Computed values

Q: What does PBEsol give for CsCl-type HfIr?
A: The cell volume per atom is 17 Å3/atom.

Q: What does r2SCAN give for ordered Ba0.5Sr0.5HfO3 [P4/mmm, no. 123] (ε_biax = +1.6% in the (001) plane)?
A: The cell volume per atom is 14 Å3/atom.

Task: estimate the SevenNet-l3i5+D3(BJ) (machine-learned potential) result for A-type Y2O3.
Answer: cell volume per atom 14 Å3/atom
Experimentally, Y2O3 (Ia-3) has a volume of 14.90 Å³/atom (295 K, diffraction).

Task: estimate the PBE result for ordered Cd0.25Mg0.25Zn0.5Se [P-42m, no. 111] (ε_biax = +1.6% in the (110) plane).
Answer: cell volume per atom 26 Å3/atom